Calculated properties

Q: What does hybrid DFT (HSE06) give for TaNb2VO10 in Pm, no. 6 (under 12 GPa)?
A: The calculated electronic band gap is 3.11 eV.

Task: estimate the DFT (PBEsol) result for a sheet of BiSbSe3 (+1.2% biaxial strain in its plane) (remark: doubtful).
Answer: mh* (harmonic average over directions) 0.875 m0

Q: What does SevenNet-l3i5+D3(BJ) (machine-learned potential) give for GaAlP2 in P3m1, no. 156 (under 0.5 GPa) (remark: without LO-TO splitting)?
A: The highest Γ-point phonon frequency is 425 1/cm.

Q: What does PET-OMAD-S (machine-learned potential) give for Zn5S3SeTe in Imm2, no. 44 (-0.5% biaxial strain parallel to (001))?
A: The ΔE vs. the undeformed cell is 0.271 meV per atom and the mean in-plane stress σ∥ (positive = tensile) is -0.418 GPa.

Task: estimate the PET-OMat-S (machine-learned potential) result for TaNbO4 in P-42_1m, no. 113.
Answer: bulk modulus K 230 GPa

Q: What does DFT (LDA) give for α-SnS in Pnma, no. 62 (remark: doubtful)?
A: The mh* (harmonic average over directions) is 0.115 m0.
When it is measured, the hole mass is 0.95 m_e (orthorhombic, density-of-states).

Q: What does DFT (PBEsol) give for Bi2FeNiO6 in R3?
A: The near-Fermi-level density of states (DOS, window half-width ≈ 0.2 eV) is 0.487 states/eV per atom, the degree of spin polarisation around EF is -96.90 % and the highest spin magnetic moment among all atomic sites is 1.969 μ_B.

Q: What does DFT (PBEsol) give for SnGeN2 in P2_1/c, no. 14?
A: The mh* (harmonic average over directions) is 0.673 m0.

Q: What does DFT (PBEsol) give for zinc-blende AlAs in F-43m, no. 216?
A: The atomic volume is 22.9 Å^3/atom.
Experiment gives AlAs (F-43m) a volume of 22.67 Å³/atom (diffraction).

Q: What does PET-OMat-S (machine-learned potential) give for Sn4Ge2Se3Te3 in P3m1, no. 156 ([0001]–[11-20] shear strain: +6.75%)?
A: The ΔE vs. the undeformed cell is 9.267 meV per atom and the shearing stress (τ) is 1.557 GPa.

Task: estimate the DFT (PBE) result for GeSiCSn in R3m, no. 160 (-2.4% biaxial strain parallel to (10-10)).
Answer: near-Fermi-level density of states (DOS, window half-width ≈ 0.2 eV) 0.216 states/eV per atom, ΔE vs. the undeformed cell 10.99 meV per atom and mean in-plane stress σ∥ (positive = tensile) -3.839 GPa

Task: estimate the GLLB-SC result for AuCu2I3 in P3m1, no. 156 (uniaxial [11-20] strain of +1.2%).
Answer: mh* (harmonic average over directions) 0.447 m0